Simulation summary

Zn2CdSSe2 (space group P1)
functional: PBE+D3
remark: doubtful: it includes the strain energy of another functional's geometry
energy of formation: -0.74 eV/atom

ordered CsI0.75Br0.25 (space group Pm-3m)
functional: DFT (PBEsol)
volume: 53.9 Å³/atom

Hf3As2S3 (space group P-62m), Ge substituting for As, 1 in 6
functional: PET-OMat-S (machine-learned potential)
substitution energy: 1.22 eV

SrCeO3 (space group P3m1)
functional: SCAN
remark: doubtful: it includes the strain energy of another functional's geometry
energy of formation: -3.45 eV/atom
measured: SrCeO3 (Pnma): formation enthalpy -1687 kJ/mol, or -3.497 eV/atom (298.15 K, solution calorimetry in HCl + KI)

wurtzite AlSb (space group P63mc)
functional: r2SCAN meta-GGA
volume: 29.6 Å³/atom
measured: AlSb (F-43m): volume 28.86 Å³/atom (diffraction)

Sr2CuO2Br2 (space group I4/mmm), V_Cu (q = 0) center, supercell of 35 atoms
functional: PBE+D3(BJ)
density of states within about 0.4 eV of the Fermi level: 0.166 states/eV per atom

Mg3Sn (space group Pm-3m)
functional: DFT (PBEsol)
lattice constant a: 4.447 Å
density: 3.618 g/cm³
mean distance to the nearest neighbour: 3.145 Å
shortest distance between two atoms: 3.145 Å
measured: Mg3Sn (Pm-3m): a = 4.53 Å (nanostructure, aberration-corrected STEM)

WSeTe (space group R3m)
functional: DFT-LDA
energy of formation: -0.32 eV/atom

WMo2ReS8 (space group Pmm2), H_i (q = 0) center, pure-element reservoirs, 24-atom supercell
functional: PBE+D3(BJ)
defect formation energy: 1.49 eV

PtZnO2 (space group P4/nmm), sheet, 2 layers
functional: DFT-LDA
hole mass (harmonic mean over directions): 1.397 m_e

TiCuAl4 (space group P4/nmm)
functional: PET-OMAD-S (machine-learned potential)
elastic constant C44: 50.54 GPa
Poisson's ratio (Hill average): 0.353
longitudinal speed of sound in a polycrystal: 6.049 km/s
transverse speed of sound in a polycrystal: 2.881 km/s
elastic Debye temperature: 369.9 K

(1 0 1) LaMn2Si2 surface (space group I4/mmm), 3.7 Å slab
functional: r2SCAN meta-GGA
work function: 4.69 eV